Benchmark for IrPb (P63/mmc)

Lattice constant c
- calculated, DFT (r2SCAN): 5.662 Å
- experiment: 5.56 Å (B8)
- experiment: 5.566 Å (NiAs type, 298 K)

Lattice constant a
- calculated, DFT (r2SCAN): 4.141 Å
- experiment: 3.993 Å (diffraction)
- experiment: 3.99 Å (NiAs type)

Volume
- calculated, SCAN+rVV10: 20.35 Å³/atom
- calculated, hybrid DFT (HSE06): 20.67 Å³/atom
- calculated, DFT (PBEsol): 20.71 Å³/atom
- calculated, rev-vdW-DF2: 22.05 Å³/atom
- calculated, HISS: 20.4 Å³/atom
- calculated, HSE12s: 20.52 Å³/atom
- calculated, DFT (PBE): 21.66 Å³/atom
- calculated, TM: 20.77 Å³/atom
- calculated, DFT (r2SCAN): 21.02 Å³/atom
- calculated, PET-OMAD-S (machine-learned potential): 20.76 Å³/atom
- calculated, AM05: 20.54 Å³/atom
- calculated, optB88-vdW: 21.82 Å³/atom
- calculated, r2SCAN+rVV10: 20.9 Å³/atom
- calculated, r2SCAN+SOC: 21.04 Å³/atom
- experiment: 19.21 Å³/atom (diffraction)